DFT results

Formula; Space group; System; Theory; Remark; Result; lab value
BaSrPt₄; F4̄3m; (111) surface plane, differently terminated; DFT-PBE; -; surface energy 0.9 J/m²; -
Hg recoil in GaSb under −1.1% strain; -; -; DFT-PBEsol; -; pair's relaxation volume -15.2 Å³; -
CuBeBr₃; P4₂/mnm; Se at the Br position; r2SCAN+rVV10; -; "room-temperature width of the acceptor's emission band 0.35 eV; defect's Huang-Rhys factor 8.3"; -
BP, doped with 10^18 cm⁻³ Be, grown at 1100 °C with anion share 0.7; -; -; r2SCAN; in holes, at the solubility limit; log10 of the doping limit per cm³ 18.62; -
In2O3: In2O3 with 1 N and 2 Sn added, and 2 In removed, in charge state +1, structure d27da1; -; -; PBEsol; -; energy from the start 0.02 eV; -
beta-cadmium uranate; -; ion: O, by: vacancy; the learned potential PET-OMat (on structures that it relaxed and DFT didn't); -; migration barrier for O by vacancies, by a learned potential 0.72 eV; -
TlHfS2; P3m1; -; r2SCAN+rVV10; -; "density 7.64 g/cm³; energy above competing phases 30 meV/atom; cohesive energy 5.14 eV/atom; states at Fermi level 0.47 per eV per atom"; -
LiUN₂; I4₁/amd; -; DFT-r2SCAN; -; volume 13 Å³ per atom; volume 13.31 Å³/atom (diffraction)